First-principles data

SevenNet-l3i5 (machine-learned potential) run on TiCoCu intermetallic (Cmcm) finished: formation energy = -0.3 eV/atom
PBEsol run on Hf3ZnCd2Ga6 intermetallic (C2/m) finished: longitudinal wave velocity of the polycrystalline aggregate = 4.284 km s⁻¹, polycrystalline shear wave velocity = 2.379 km s⁻¹, Debye temperature from elastic wave velocities = 306.5 K
HSE06 run on Ac3LuO4Se2 (Cm) finished: calculated band-gap energy = 3.1 eV
LDA run on PbIn2CaI3Br3 (P1) (remark: doubtful: it relaxed to a cell whose proportions differ from the given one's by over 8%) finished: directional harmonic mean hole mass ⟨1/m_h*⟩⁻¹ = 0.970 mₑ
PET-OMAD-S+D3(BJ) (machine-learned potential) run on Al2Ga5NAs6 (R3m) finished: C44 = 31.71 GPa, Poisson's ratio (Hill) = 0.311, Vickers hardness predicted by an empirical model = 5.032 GPa, longitudinal wave velocity of the polycrystalline aggregate = 4.919 km s⁻¹, polycrystalline shear wave velocity = 2.576 km s⁻¹, Debye temperature from elastic wave velocities = 313.7 K
MACE-MPA-0 (machine-learned potential) run on ordered Si3Sn0.5Ge1.5C (Fmm2) finished: polycrystalline shear wave velocity = 2.314 km s⁻¹, Debye temperature from elastic wave velocities = 293.2 K
PET-MAD-S 1.6 (machine-learned potential) run on Ti3Nb3Au2 (R32) finished: Hill-averaged shear modulus G_H = 64.27 GPa, E_VRH = 169.7 GPa, C11 = 244.4 GPa, C12 = 109.1 GPa, C13 = 125.6 GPa, C33 = 208.7 GPa
PBEsol run on MgNi2Al (P4/mmm), on the lattice of MgPt2Al finished: D(E) averaged from about 0.2 eV below to about 0.2 eV above E_F = 0.562 states/eV per atom, ⟨v_F⟩ = 4.398 10⁵ m/s, intraband plasma frequency ω_p (isotropic average) = 5.388 eV, unscreened plasma energy in the basal plane = 5.197 eV, c-axis Drude plasma frequency = 5.750 eV, bulk resistivity × MFP, directional mean = 9.623 10⁻¹⁶ Ω m²
MACE-MPA-0 (machine-learned potential) run on NaLa2FeO6 (R-3) finished: C44 = 27.12 GPa, Poisson's ratio (Hill) = 0.371, longitudinal wave velocity of the polycrystalline aggregate = 4.602 km s⁻¹, polycrystalline shear wave velocity = 2.085 km s⁻¹, Debye temperature from elastic wave velocities = 298.2 K
BEEF-vdW run on ordered WGe0.5Si1.5 (P4mm) finished: D(E) averaged from about 0.2 eV below to about 0.2 eV above E_F = 0.126 states/eV per atom
HSE06 run on RaS2 (C2/c) (remark: doubtful) finished: electron effective mass = 0.50 mₑ
PBEsol run on Pd2AgSn (P4/mmm) (remark: without LO-TO splitting) finished: maximum zone-center phonon frequency (no LO-TO splitting) = 165 cm-1
PBEsol run on NaScRuH6 (F-43m), on the lattice of NaYRuH6 finished: lowest optical phonon frequency at Γ (imaginary shown as negative) = 119.4 cm-1, average high-frequency dielectric constant = 6.472, mean long-wavelength refractive index = 2.544, extraordinary minus ordinary refractive index = 0.000
EAM (force field) run on NiAu4Cu intermetallic (P4/mmm) finished: B_0 = 150 GPa
r²SCAN run on Sn2GeSiO8 (Cmmm) finished: cell volume per atom = 10 Å3/atom
MACE-MPA-0 (machine-learned potential) run on BaHgO2 (P63/mmc) finished: cell volume per atom = 25 Å3/atom [experimental value: BaHgO2 (P6322): volume = 20.59 Å³/atom (diffraction)]
PBEsol+D3 run on AuAgBaSiSe4 (C2) (remark: doubtful: it includes the strain energy of another functional's geometry) finished: energy of mixing ΔE_mix (reference states: BaAu2SiSe4 and BaAg2SiSe4, both in space group I222) = -2.905 meV per atom
WC run on MgAuZn2Se4 (magnesium gold zinc selenide) (I-42m) finished: formation energy = -0.5 eV/atom
r²SCAN run on Hf2Ta3MoC6 (P-3m1) finished: density = 12.98 g/cm^3, nearest-neighbor distance averaged over all atoms = 2.237 Å, unit-cell edge length a = 3.184 Å, length of lattice vector c = 15.56 Å, average of the 6 shortest interatomic distances from the Mo site = 2.221 Å
AM05 run on Rb2AuAs (rubidium gold arsenide) (Cmcm) finished: directional harmonic mean hole mass ⟨1/m_h*⟩⁻¹ = 1.260 mₑ
r²SCAN-L run on ordered Ga0.25Al0.75N (Amm2), under uniaxial strain of +1% in the [100] direction finished: cell volume per atom = 11 Å3/atom
LDA run on Sc2SeTe2 (R-3m) finished: cell volume per atom = 25 Å3/atom
r²SCAN run on Cs3RbAu2P2 (Pm) (remark: doubtful) finished: static dielectric constant = 14
RS-DDH run on ordered CdSe0.5Te0.5 (I-42d), under 2 GPa finished: calculated E_g (direct) = 1.537 eV
PET-MAD-S 1.6 (machine-learned potential) run on CaC2-type barium peroxide finished: cell volume per atom = 16 Å3/atom [experimental value: volume = 16.33 Å³/atom (diffraction)]
MACE-MPA-0 (machine-learned potential) run on Mo3Co (Pm-3n) finished: B_0 = 259 GPa
LDA run on ordered Cd0.2Zn0.8O (I4/mmm) finished: D(E) averaged from about 0.2 eV below to about 0.2 eV above E_F = 0.020 states/eV per atom
HSE06 run on LaYCu2S4 (lanthanum yttrium copper sulfide) (P-3m1), biaxially strained by +0.75% in the (11-20) plane finished: calculated band-gap energy = 2.9 eV
HSEsol+SOC run on Hf2V3Cu intermetallic (R-3m), lattice fixed to that of Hf2V3Pt finished: D(E) averaged from about 0.2 eV below to about 0.2 eV above E_F = 0.849 states/eV per atom
v2-sregTM run on CsVTe2 (C2/c) finished: net magnetization = 0.5 μB per atom
r²SCAN run on SnGaAlMgAs4 (I-4), under 2 GPa finished: calculated band-gap energy = 1.4 eV
MS1 run on Nb2V3Fe intermetallic (R-3m), biaxially strained by +3% in the (0001) plane finished: cell volume per atom = 15 Å3/atom